First-principles data

trigonal ordered Cd0.5Zn0.5S0.75Se0.25 (P3m1) | DFT-PBEsol | unit-cell edge length a 3.983 angstrom | length of lattice vector c 26.38 angstrom
FeCo4 (Immm), (001) surface, 12.6 Å film | DFT-PBE | magnetic moment 1.87 μB/atom
4H-metallic silver (P63/mmc), (0001) slab, 4.8 Å thick layer | DFT-PBE | average nearest-neighbor distance 2.912 angstrom | film thickness (nucleus to nucleus) 2.376 angstrom | shortest interatomic distance 2.912 angstrom
tetragonal GeS2 (germanium disulphide) (P42/nmc), neutral O_i, sulfur-rich, 24 atoms/cell | MACE-MPA-0+D3(BJ) (machine-learned potential) | formation energy E_f -0.64 eV
ScFeO3 (R32), Pt substituting for Sc, 1 in 8 | BLYP (remark: not the ground state) | calculated electronic gap between occupied and empty levels 0.000 eV
w-boron nitride, (10-10) slab, 4.4 Å thick layer | DFT-PBE | CBM depth below vacuum 1.23 eV; vs experiment: BN (cubic, F-43m): electron affinity = -0.3 eV
Ge3Si (P3m1), Sn substituting for Ge (site 5 of 9), 1 in 27 | GFN1-xTB (tight binding) | calculated electronic gap between occupied and empty levels 0.000 eV
orthorhombic IrTiSi2 (Pmc21) | DFT-PBE (remark: doubtful: the k-mesh, or the interpolation on it, may be too coarse) | DOS near E_F (about ±0.2 eV) 0.626 states/eV per atom
orthorhombic Li2GeO3 (lithium metagermanate) (Cmc21), (100) slab, 14.5 Å thick layer | HSE06@PBE | calculated lowest direct band-gap energy E_dir 5.673 eV; vs experiment: bulk Li2GeO3 (Cmc21): optical gap = 6.0 eV
tetragonal GeO2 (germanium oxide) (P43212), (100) slab, 10.0 Å thick layer | DFT-HSE06 | calculated energy gap 4.98 eV; vs experiment: bulk GeO2 (rutile, P42/mnm): band gap = 4.6 eV
orthorhombic Sb2Te3 (antimony tritelluride) (Pnma), isolated sheet, number of layers: 1 | PBE+D3(BJ) (remark: doubtful) | CBM effective mass 0.11 m₀
orthorhombic ordered Ge0.25Si0.75 (Imm2), (010) slab, 19.2-Å-thick slab passivated with hydrogen | rev-vdW-DF2 | E_surf with the bulk solid and H2 molecules as reference states 0.366 J m⁻²
marcasite-type iron diselenide, Sb_Se, 1 out of 16 | SevenNet-l3i5+D3(BJ) (machine-learned potential) | ΔE_sub 0.42 eV
trigonal Mg3SSe2 (P3m1), (11-20) slab, 8.3 Å thick layer | DFT-PBE | CBM depth below vacuum 3.40 eV
hcp metallic rhodium (P63/mmc), (10-11) slab, 12.3 Å thick layer | DFT-PBE | DOS near E_F (about ±0.2 eV) 1.684 states/eV per atom
Fe (Fm-3m) | DFT-PBE (remark: doubtful) | V/N 10.4 A^3/atom; vs experiment: Fe (Im-3m): volume = 11.76 Å³/atom (298 K, diffraction)
trigonal FeMg2SrH8 (P-3m1), (10-10) slab, 11.7 Å thick layer | DFT-HSE06 (remark: doubtful) | IP 5.47 eV
rhombohedral ordered Zr0.4Ti0.6N (R-3m), neutral Zr_Ti (site 1 of 2), simulation box of 40 atoms | DFT-PBE | DOS near E_F (about ±0.4 eV) 0.383 states/eV per atom
rhombohedral ordered Mg0.5Zn0.5O (R-3m), (11-20) slab, 4.5 Å thick layer | DFT (LDA) | average nearest-neighbor distance 1.992 angstrom | film thickness (nucleus to nucleus) 2.888 angstrom | shortest interatomic distance 1.977 angstrom
rhombohedral ordered SnSe0.5Te0.5 (R-3m), (11-20) slab, 8.7 Å thick layer | SevenNet-0 (machine-learned potential) | γ_surf 0.17 J m⁻²
trigonal Al2Mg (P-3m1), (11-20) slab, 4.4 Å thick layer | vdW-DF-C09 (remark: doubtful) | DOS near E_F (about ±0.2 eV) 0.513 states/eV per atom
rhombohedral HfCaO2F2 (R3m), neutral Vac_Ca, simulation box of 24 atoms | DFT-PBEsol | net spin magnetic moment per cell 2 μ_B | largest local spin magnetic moment μ_spin 0.311 μ_B
L10 FeNi (P4/mmm), (110) slab, 10.5 Å thick layer | WC | DOS near E_F (about ±0.2 eV) 0.877 states/eV per atom | largest local spin magnetic moment μ_spin 2.917 μ_B
rock-salt zirconium(IV) carbide, (001) slab, 9.3 Å thick layer | DFT-PBE (remark: doubtful: it includes the strain energy of another functional's geometry) | γ_surf 1.60 J m⁻²; vs experiment: ZrC (Fm-3m): mean surface energy = 0.9 J/m²
orthorhombic ZnMgGeO4 (I212121), neutral Ge_Zn, 28-atom supercell, referenced to the pure elements | PET-OMat-S (machine-learned potential) | formation energy E_f 1.86 eV
orthorhombic TaTiSi4 (Amm2) | r²SCAN+rVV10 | DOS near E_F (about ±0.4 eV) 0.386 states/eV per atom
WNi4 (I4/m), (110) surface, 4.0 Å film | DFT-PBEsol | γ_surf 2.92 J m⁻²
hcp cobalt metal (P63/mmc), (0001) slab, 11.9 Å thick layer | DFT (LDA) | magnetic moment 1.58 μB/atom
orthorhombic Co2RuV3Si3 (Imm2), (100) slab, 5.8 Å thick layer | DFT-PBEsol | γ_surf 2.14 J m⁻²
La4S5O (Cm) | PBE+D3(BJ) | calculated energy gap 2.14 eV
SrSi (strontium monosilicide), film with its surfaces parallel to the (100) planes, thickness of about 9 Å, with substitution of the outermost Sr by Ca | DFT (LDA) | vacuum work function 3.60 eV
orthorhombic ordered TaAs0.5P0.5 (Imm2) | DFT-PBE | DOS near E_F (about ±0.2 eV) 0.139 states/eV per atom | VRH shear modulus G 105.7 GPa | modulus of elasticity (Hill average) 267.4 GPa